{"formula": "Cs3NaCl4", "sg": "Pm-3m", "xc": "LDA", "remark": "doubtful: the cell and its end members may not have kept one structure", "ΔE_mix vs. Fm-3m NaCl and Fm-3m CsCl [meV/atom]": 101.5}
{"formula": "YB6", "sg": "No. 221", "case": "at 10 gigapascals", "observed": "YB6 (Pm-3m) at ambient pressure: density 3.695 g/cm³ (X-ray density, nominal MB6, X-ray lattice constants); YB6 (cubic, Pm-3m) at ambient pressure: a = 4.1 Å", "xc": "GGA-PBEsol", "cell parameter a [Å]": 4.006, "mass density [g/cm³]": 3.971, "average nearest-neighbor distance [Å]": 1.781, "shortest Y–neighbor distance in the first coordination shell [Å]": 2.942, "distance from Y to its farthest first-shell neighbor [Å]": 2.942, "relative volume change [%]": -5.019}
{"formula": "TiWN", "sg": "No. 156", "xc": "GGA-PBEsol", "volume per atom [Å³/atom]": 11.9}
{"formula": "InN", "case": "ε_biax = +4.5% in the (0001) plane", "observed": "unstrained InN (P63mc): volume 15.39 Å³/atom (diffraction)", "xc": "GGA-PBEsol", "volume per atom [Å³/atom]": 16.2}
{"formula": "W2CSi", "sg": "No. 187", "xc": "r²SCAN", "C13 [GPa]": 205.9, "C33 [GPa]": 605.9, "C44 [GPa]": 236.8, "direction-averaged Drude plasma frequency [eV]": 4.218, "in-plane Drude plasma frequency [eV]": 3.538, "Drude plasma energy ħω_p along the c axis [eV]": 5.324}
{"formula": "BGaP2", "sg": "No. 160", "xc": "GGA-PBEsol", "polycrystalline shear wave velocity [km/s]": 4.605, "Debye temperature from elastic constants [K]": 606.2}
{"formula": "AlBN2", "sg": "P-4m2", "case": "+4.5% biaxial strain in the (001) plane", "xc": "HSE06@PBE", "theoretical minimum direct energy gap [eV]": 4.044}
{"formula": "ZnCu", "sg": "No. 51", "xc": "r²SCAN", "DOS near EF (about ±0.2 eV) [states/eV per atom]": 0.235, "average vF [10⁵ m/s]": 12.47, "direction-averaged Drude plasma frequency [eV]": 9.632, "⟨ρλ⟩ (orientational average) [10⁻¹⁶ Ω m²]": 7.179}
{"formula": "fluorite-type PtGa2", "sg": "Fm-3m", "xc": "revPBE", "bulk modulus K [GPa]": 102}
{"formula": "delta-HfN", "case": "biaxially strained by +3% in the (001) plane, cell otherwise fixed", "xc": "SevenNet-0 (machine-learned potential)", "softest optical mode frequency at q = 0 (negative if unstable) [cm⁻¹]": 285.9}
{"formula": "K8Te3Se", "sg": "No. 221", "xc": "GGA-PBEsol", "bulk modulus K [GPa]": 15}
{"formula": "trigonal Ti2C", "sg": "No. 166", "xc": "GGA-PBEsol", "e-ph resistivity at 300 K (I ∥ ab) [μΩ-cm]": 20.37, "phonon-limited resistivity along the c axis at 300 K [μΩ-cm]": 38.95, "electron-phonon coupling constant λ": 0.323, "average distance an electron travels between collisions at 300 K [nm]": 5.834}